monoclinic NiWO4 | SCAN+rVV10 (remark: not the ground state) | net magnetic moment 0.33 μB per atom
trigonal VSnS2Se2 (P-3m1, No. 164), biaxially strained by +2% in the (0001) plane | HSEsol | net magnetic moment 0.17 μB per atom
cubic Ni2In (Fd-3m, No. 227), at the lattice parameters of Cu2In | LDA | net magnetic moment 0.00 μB per atom
Ruddlesden-Popper Sr3Fe2O6 | r2SCAN+rVV10 (remark: not the ground state) | net magnetic moment 0.85 μB per atom
orthorhombic Sm2ZnAl (Cmmm, No. 65) | N12 | net magnetic moment 2.93 μB per atom
MnIrPtAu (Pmmm) | LDA (VWN) | net magnetic moment 0.00 μB per atom
Fe2CoGe (P4/mmm), -1% biaxial strain in the (100) plane | BEEF-vdW | net magnetic moment 1.34 μB per atom [experiment: unstrained Fe2CoGe (F-43m): saturation moment per atom = 1.25 μB (polycrystal, 5 K, SQUID magnetometry at 5 T)]
ZrCoNiSi2 (I-4m2), +1% uniaxial strain along [001] | LAK | net magnetic moment 0.29 μB per atom
trigonal CrGa2Se4 (P-3m1, No. 164) | rVV10 | net magnetic moment 0.51 μB per atom
tetragonal SmIr2Si2 (I4/mmm, No. 139) | PBEsol+SOC | net magnetic moment 1.12 μB per atom
rhombohedral Sc2Co3Pt (R-3m, No. 166) | PBEsol+SOC | net magnetic moment 0.49 μB per atom
tetragonal Cr2Pt4NiPd (I4/mmm, No. 139) | MS1 | net magnetic moment 0.90 μB per atom
GdRbS2 (R-3m) | LDA | net magnetic moment 1.75 μB per atom
rhombohedral LuFeO3 (R-3c, No. 167) | HSE06 | net magnetic moment 1.00 μB per atom [experiment: LuFeO3 (orthoferrite, Pnma): saturation moment per atom = 0.0108 μB (in a saturating field, weak ferromagnetic moment of canted antiferromagnet)]
CrPt2Ni2 (C2/m) | PBEsol+SOC (remark: not the ground state) | net magnetic moment 0.21 μB per atom
cubic MnCoTe (F-43m, No. 216), +3% [111] uniaxial strain | rMS-RPBEl | net magnetic moment 1.33 μB per atom